Simulation summary

As measured, unstrained CoFe (wairauite, Pm-3m) has a density of 8.23 g/cm³ (calculated from X-ray cell). B2 CoFe (Pm-3m) (+0.8% uniaxial strain along [001]) was studied in PBEsol, where its density equals 8.674 g/cm³, its mean distance to the nearest neighbour equals 2.426 Å, its shortest distance from Co to its first shell of neighbours equals 2.426 Å, its longest distance from Co to its first shell of neighbours equals 2.426 Å and its mean transverse strain equals -0.320 %.
Within r²SCAN+rVV10, WTi$_{2}$S$_{6}$ (C2/m, #12) is found to have a density of 4.539 g/cm³, a mean distance to the nearest neighbour of 2.409 Å, a lattice constant a of 15.27 Å, a lattice constant b of 3.326 Å, a lattice constant c of 7.165 Å and a β of the conventional cell of 108.4 °.
TeBiCl (P3m1) was studied in HSE06+D3, where its density equals 6.120 g/cm³, its mean distance to the nearest neighbour equals 2.975 Å, its lattice constant a equals 4.250 Å, its lattice constant c equals 6.452 Å and its mean distance from the Bi site to its 6 nearest neighbours equals 2.982 Å.
CdMnAu$_{2}$ (Fm-3m, #225) was studied in PBEsol, where its density equals 13.72 g/cm³, its mean distance to the nearest neighbour equals 2.805 Å, its lattice constant a equals 6.477 Å and its mean distance from the Cd site to its 8 nearest neighbours equals 2.805 Å.
BiGa$_{2}$AlN$_{4}$ (Ama2, #40) was studied in HSE06, where its density equals 6.882 g/cm³, its mean distance to the nearest neighbour equals 1.987 Å, its lattice constant a equals 6.713 Å, its lattice constant b equals 6.699 Å and its lattice constant c equals 9.260 Å.
Within r²SCAN, silver hexachlororhenate(IV) (Ag$_{2}$ReCl$_{6}$) (Fm-3m, #225) is found to have a density of 4.836 g/cm³, a mean distance to the nearest neighbour of 2.565 Å, a lattice constant a of 9.451 Å and a mean distance from the Ag site to its 12 nearest neighbours of 3.342 Å.
PdCu$_{2}$Cd$_{2}$ (R-3m, #166) was studied in r²SCAN, where its density equals 9.766 g/cm³, its mean distance to the nearest neighbour equals 2.668 Å, its lattice constant a equals 4.413 Å, its lattice constant c equals 13.86 Å and its mean distance from the Cd site to its 14 nearest neighbours equals 2.909 Å.
Within r²SCAN, BaAuGa (Pnma, #62) is found to have a density of 8.640 g/cm³, a mean distance to the nearest neighbour of 2.896 Å, a lattice constant a of 7.932 Å, a lattice constant b of 5.029 Å, a lattice constant c of 7.787 Å and a mean distance from the Ba site to its 16 nearest neighbours of 3.608 Å.
WV$_{3}$O$_{8}$ (Immm, #71) was studied in r²SCAN, where its density equals 6.195 g/cm³, its mean distance to the nearest neighbour equals 1.923 Å, its lattice constant a equals 5.851 Å, its lattice constant b equals 6.467 Å, its lattice constant c equals 6.583 Å and its mean distance from the V site to its 6 nearest neighbours equals 1.970 Å.
Within PBEsol, NbAl$_{2}$Co (I4/mmm, #139) (AFM, alternating (110) planes) is found to have a density of 5.944 g/cm³ and a mean distance to the nearest neighbour of 2.693 Å.
Mg$_{2}$Y$_{3}$Sn (P-3m1, #164) was studied in r²SCAN, where its density equals 4.497 g/cm³, its mean distance to the nearest neighbour equals 3.186 Å, its lattice constant a equals 5.320 Å, its lattice constant c equals 6.540 Å and its mean distance from the Sn site to its 8 nearest neighbours equals 3.248 Å.
CsRbCdFeH$_{6}$ (P3m1, #156) was studied in HSE06, where its density equals 3.933 g/cm³, its mean distance to the nearest neighbour equals 1.944 Å, its lattice constant a equals 6.198 Å, its lattice constant c equals 4.984 Å and its mean distance from the Cd site to its 6 nearest neighbours equals 2.129 Å.
Experimentally, Nb3Sn (Pm-3n) has a density of 8.92 g/cm³ (Cr3Si type, from X-ray cell, X-ray density) and a = 5.292 Å (powder X-ray diffraction). Within PBEsol, A15 niobium-three-tin is found to have a density of 9.078 g/cm³, a mean distance to the nearest neighbour of 2.707 Å, a lattice constant a of 5.258 Å and a mean distance from the Nb site to its 14 nearest neighbours of 3.055 Å.
Ta$_{6}$MoW$_{4}$Ir (Imm2, #44) was studied in r²SCAN, where its density equals 17.56 g/cm³, its mean distance to the nearest neighbour equals 2.778 Å, its lattice constant a equals 4.551 Å, its lattice constant b equals 6.429 Å, its lattice constant c equals 13.64 Å and its mean distance from the Ir site to its 8 nearest neighbours equals 2.795 Å.
Ag2Al2S2TeSe (P1) (P1 order with 50% unlike pairs) was studied in HSE06, where its density equals 4.601 g/cm³, its mean distance to the nearest neighbour equals 2.368 Å, its lattice constant a equals 7.006 Å, its lattice constant b equals 7.266 Å and its lattice constant c equals 8.083 Å.
Within r²SCAN, Ir2Mo2Si3Ge (P4mm) is found to have a density of 11.06 g/cm³, a mean distance to the nearest neighbour of 2.574 Å, a lattice constant a of 3.030 Å and a lattice constant c of 12.00 Å.
Within r²SCAN, PbSnCdTe3 (Imm2) is found to have a density of 7.142 g/cm³, a mean distance to the nearest neighbour of 3.084 Å, a lattice constant a of 4.477 Å, a lattice constant b of 6.393 Å, a lattice constant c of 13.34 Å and a mean distance from the Cd site to its 6 nearest neighbours of 3.101 Å.
Within r²SCAN, ordered In$_{0.5}$Al$_{0.5}$As$_{0.5}$Sb$_{0.5}$ (P4/mmm, #123) is found to have a density of 5.987 g/cm³, a mean distance to the nearest neighbour of 2.856 Å, a lattice constant a of 4.039 Å, a lattice constant c of 5.754 Å and a mean distance from the Al site to its 6 nearest neighbours of 2.863 Å.
Within PBEsol, Mn$_{4}$NiIr$_{3}$ (I4/mmm, #139) is found to have a density of 13.53 g/cm³, a mean distance to the nearest neighbour of 2.562 Å, a lattice constant a of 4.205 Å, a lattice constant c of 11.87 Å and a mean distance from the Ni site to its 8 nearest neighbours of 2.555 Å.
Ca6Zn2N (Fm-3m) was studied in r²SCAN, where its density equals 2.593 g/cm³, its mean distance to the nearest neighbour equals 2.635 Å, its lattice constant a equals 9.956 Å and its mean distance from the Zn site to its 12 nearest neighbours equals 3.522 Å.
Hf$_{4}$V$_{5}$ (I4/mmm, #139) was studied in r²SCAN, where its density equals 10.09 g/cm³, its mean distance to the nearest neighbour equals 2.731 Å, its lattice constant a equals 9.832 Å, its lattice constant c equals 3.298 Å and its mean distance from the Hf site to its 14 nearest neighbours equals 3.064 Å.
Ti$_{2}$Ge (I4/mcm, #140) was studied in r²SCAN, where its density equals 5.772 g/cm³, its mean distance to the nearest neighbour equals 2.616 Å, its lattice constant a equals 6.178 Å, its lattice constant c equals 5.076 Å and its mean distance from the Ti site to its 15 nearest neighbours equals 3.023 Å.
Ta2MoOs (Fm-3m) was studied in r²SCAN, where its density equals 16.55 g/cm³, its mean distance to the nearest neighbour equals 2.764 Å, its lattice constant a equals 6.384 Å and its mean distance from the Os site to its 8 nearest neighbours equals 2.764 Å.
CaCePd2As2 (P-3m1) was studied in PBEsol, where its density equals 7.429 g/cm³, its mean distance to the nearest neighbour equals 2.681 Å, its lattice constant a equals 4.296 Å, its lattice constant c equals 7.593 Å and its mean distance from the Ce site to its 12 nearest neighbours equals 3.092 Å.
ordered Sn$_{1.5}$Si$_{0.5}$C$_{3}$ (R3m, #160) was studied in r²SCAN+rVV10, where its density equals 5.695 g/cm³, its mean distance to the nearest neighbour equals 1.851 Å, its lattice constant a equals 3.060 Å, its lattice constant c equals 49.21 Å and its mean distance from the Sn site to its first shell of neighbours equals 2.583 Å.
Within r²SCAN, AgInSTe (R3m) is found to have a density of 5.389 g/cm³, a mean distance to the nearest neighbour of 2.631 Å, a lattice constant a of 4.373 Å, a lattice constant c of 21.34 Å and a mean distance from the Ag site to its 4 nearest neighbours of 2.668 Å.
Within r²SCAN, Pd$_{2}$Sn$_{3}$ (P-3m1, #164) is found to have a density of 8.749 g/cm³, a mean distance to the nearest neighbour of 2.785 Å, a lattice constant a of 4.508 Å, a lattice constant c of 6.135 Å and a mean distance from the Sn site to its first shell of neighbours of 3.053 Å.
AgAlTiO$_{4}$ (I-4, #82) was studied in r²SCAN, where its density equals 3.868 g/cm³, its mean distance to the nearest neighbour equals 1.844 Å, its lattice constant a equals 5.053 Å, its lattice constant c equals 24.89 Å and its mean distance from the Ti site to its 4 nearest neighbours equals 1.822 Å.
Measurements on AlP (F-43m) find a density of 2.4 g/cm³ (cubic, 300 K) and a = 5.46 Å (300 K). zinc-blende AlP (F-43m) was studied in r²SCAN, where its density equals 2.341 g/cm³, its mean distance to the nearest neighbour equals 2.372 Å, its lattice constant a equals 5.479 Å and its mean distance from the P site to its 4 nearest neighbours equals 2.372 Å.
NaAu$_{3}$ZrTe$_{4}$ (Ima2, #46) was studied in PBEsol, where its density equals 7.512 g/cm³, its mean distance to the nearest neighbour equals 2.790 Å, its lattice constant a equals 8.592 Å, its lattice constant b equals 10.42 Å and its lattice constant c equals 12.00 Å.
TiNb$_{3}$Co$_{2}$Si$_{4}$ (C2, #5) was studied in r²SCAN, where its density equals 6.635 g/cm³, its mean distance to the nearest neighbour equals 2.395 Å, its lattice constant a equals 6.169 Å, its lattice constant b equals 7.745 Å, its lattice constant c equals 6.167 Å and its β of the conventional cell equals 109.0 °.
Within HSE06, cadmium aluminum oxide (CdAl$_{2}$O$_{4}$) (Imma, #74) is found to have a density of 5.195 g/cm³, a mean distance to the nearest neighbour of 1.881 Å, a lattice constant a of 5.795 Å, a lattice constant b of 6.036 Å, a lattice constant c of 8.421 Å and a mean distance from the Al site to its first shell of neighbours of 1.924 Å.